First-principles data

optB86b-vdW run on SnGe7Se8 (Cm), +2.4% biaxial strain in the (001) plane finished: calculated direct band gap = 1.123 eV
HSE06 run on Sn2GeSi5 (Pm) finished: calculated direct band gap = 0.971 eV
HSE03 run on Cu2O (Pn-3m) finished: calculated direct band gap = 1.824 eV [observed: band gap = 2.0 eV (bulk)]
r²SCAN run on ZrSSe, nanosheet finished: calculated direct band gap = 1.421 eV
LDA (VWN) run on MgZnO2 (Cmmm), -1.6% biaxial strain in the (001) plane finished: calculated direct band gap = 1.896 eV [observed: MgZnO2 (alloy, P63mc): band gap = 4.5 eV (film)]
PBE run on layered hexagonal AlN (P63/mmc) finished: calculated direct band gap = 3.284 eV [observed: AlN (F-43m): smallest direct gap = 5.93 eV (film, spectroscopic ellipsometry)]
HSE06 run on 2H-SnS2 (P-3m1), -1.2% biaxial strain in the (0001) plane finished: calculated direct band gap = 2.736 eV [observed: unstrained SnS2 (P-3m1): smallest direct gap = 2.88 eV (optical measurement)]
HSE06@PBE run on CdI2, nanosheet, +1% biaxial strain in its plane finished: calculated direct band gap = 3.570 eV
optB88-vdW run on SnPS3 (C2/m) finished: calculated direct band gap = 1.223 eV
GW (G₀W₀@PBEsol) run on Al3GaN4 (P3m1) finished: calculated direct band gap = 4.644 eV [observed: Al0.75Ga0.25N (alloy, wurtzite, P63mc): band gap = 5.25 eV (film, 300 K, deep-UV photoluminescence)]
HSEsol run on cubic BAs (F-43m) finished: calculated direct band gap = 4.104 eV [observed: smallest direct gap = 4.12 eV (zinc blende, 300 K, spectroscopic ellipsometry)]
GFN1-xTB (tight binding) run on B5NP4 (Cm), -2% uniaxial strain along [010] finished: calculated direct band gap = 2.199 eV
PBE0@PBE run on Hf2YKS6 (Amm2) finished: calculated direct band gap = 2.913 eV
HSE06 run on β-Si3N4 (P63/m), -1% uniaxial strain along [0001] finished: calculated direct band gap = 6.152 eV [observed: unstrained Si3N4 (c (cubic), Fd-3m): band gap = 4.8 eV]
revPBE run on Li5Cl4Br (Immm), at 10 GPa finished: calculated direct band gap = 7.019 eV
PBE run on ZnMn2CdSe4 (Pm), -1.5% biaxial strain in the (100) plane finished: calculated direct band gap = 0.812 eV